Simulation summary

r2SCAN predicts that Cr2FeCo9 (P4/mmm) has a volume per atom of 11.1 Å3/atom. r2SCAN predicts that Li₄Ra₃P₄ (Immm, #71) has a volume per atom of 24.4 Å3/atom. r2SCAN gives TiV3Ru4 (Pmmm) a volume per atom of 13.7 Å3/atom. r2SCAN gives K₂CaSi₄O₁₀ (P1̄, #2) a volume per atom of 15.2 Å3/atom. r2SCAN predicts that Ti₃Rh₄Cu (P4/mmm, #123) has a volume per atom of 14.1 Å3/atom. r2SCAN gives Li₄U₃TiS₈ (R3̄m, #166) a volume per atom of 20.1 Å3/atom. r2SCAN predicts that AcIO4 (P21/c) has a volume per atom of 15.6 Å3/atom. r2SCAN predicts that Mg₂ZrRh (P4mm, #99) has a volume per atom of 19.5 Å3/atom. r2SCAN predicts that TaNiRuRh (Pmmm, #47) has a volume per atom of 13.7 Å3/atom. r2SCAN predicts that Zr2Pt3Si4 (Cmce) has a volume per atom of 15.6 Å3/atom. r²SCAN+rVV10 predicts that MnTe₅ (Cmmm, #65) has a volume per atom of 30.6 Å3/atom. Experimentally, UO3 (Pm-3m) has a volume of 18.06 Å³/atom (diffraction). r2SCAN predicts that UO3 (I41/amd) has a volume per atom of 15.0 Å3/atom. r2SCAN predicts that MnPd₃Zn (Cmcm, #63) has a volume per atom of 14.5 Å3/atom. When C8H6O4S2W (P-1) is measured, the volume is 13.60 Å³/atom (100 K, diffraction). r²SCAN+rVV10 gives C₈H₆O₄S₂W (P1̄, #2) a volume per atom of 13.0 Å3/atom. r2SCAN gives Ca₂Ag₅Ga₂ (P4/mmm, #123) a volume per atom of 20.5 Å3/atom. r2SCAN gives CaIr4Ge2 (P42/mnm) a volume per atom of 16.5 Å3/atom.